DFT results

Within mBJ, AgHgAsS3 (Cc) is found to have a computed smallest direct gap of 1.853 eV. Experiment gives AgHgAsS3 (Cc) a band gap of 1.9 eV (powder).
Within HSE06@PBE, a two-dimensional structure of ZrPtS4 (-2% uniaxial strain in its plane, at right angles to a shortest lattice vector) is found to have a computed smallest direct gap of 1.920 eV.
Within WC, Al3GaO6 (R3) is found to have a computed smallest direct gap of 4.794 eV. Experimentally, Al3GaO6 (alloy, R-3c) has a band gap of 7.88 eV (film, XPS energy-loss onset).
In3P2As (P3m1) (-0.5% biaxial strain in the (0001) plane) was studied in HSE, where its computed smallest direct gap equals 0.990 eV.